First-principles data

At the PET-MAD-S 1.6+D3(BJ) (machine-learned potential) level, Sb2BiBrI2 [P21] (remark: doubtful: it relaxed to a cell whose proportions differ from the given one's by over 8%) shows a volume of 35.0 Å³ per atom.

At the PET-MAD-S 1.6 (machine-learned potential) level, orthorhombic Nb6SiC2N3 [#38] shows a volume of 12.1 Å³ per atom.

According to DFT (PBEsol), orthorhombic Mo2C has a volume of 12.2 Å³ per atom.

At the SevenNet-0 (machine-learned potential) level, AlW2Mo3 [Pm] shows a volume of 15.9 Å³ per atom.

According to PET-MAD-S 1.6 (machine-learned potential), hexagonal TiNb2MoN4 [#187] has a volume of 10.4 Å³ per atom.

According to DFT (PBEsol), orthorhombic Ga3PAs2 [#44] has a volume of 21.8 Å³ per atom.

According to DFT-LDA, orthorhombic Zr2Sc4VTe2 [#38] has a volume of 20.9 Å³ per atom.

According to r2SCAN+D3(BJ), rhombohedral Bi2Se3 [#166] has a volume of 29.0 Å³ per atom. In the lab, it shows a volume of 28.38 Å³/atom (diffraction).

At the PW91 level, wurtzite CuCl shows a volume of 20.2 Å³ per atom. In the lab, it shows a volume of 21.25 Å³/atom (diffraction).

At the MACE-MPA-0+D3(BJ) (machine-learned potential) level, monoclinic HfSSe [#8] shows a volume of 22.7 Å³ per atom.

According to PET-OMAD-S (machine-learned potential), orthorhombic TiCu2 [#63] has a volume of 12.8 Å³ per atom.

According to DFT (PBE), rock-salt KF has a volume of 19.8 Å³ per atom. When KF (Fm-3m) is measured, the volume is 19.11 Å³/atom (diffraction).

At the DFT (PBEsol) level, orthorhombic YGaAlN3 [#44] shows a volume of 10.9 Å³ per atom.

According to SevenNet-l3i5 (machine-learned potential), orthorhombic ordered Cd0.5Zn0.5O [#31] has a volume of 14.5 Å³ per atom.

According to DFT (r2SCAN), L12 Cu3Ag [Pm-3m] has a volume of 12.9 Å³ per atom.

At the PBE+D3(BJ) level, GaP shows a volume of 20.7 Å³ per atom. Experiment gives it a volume of 20.24 Å³/atom (diffraction).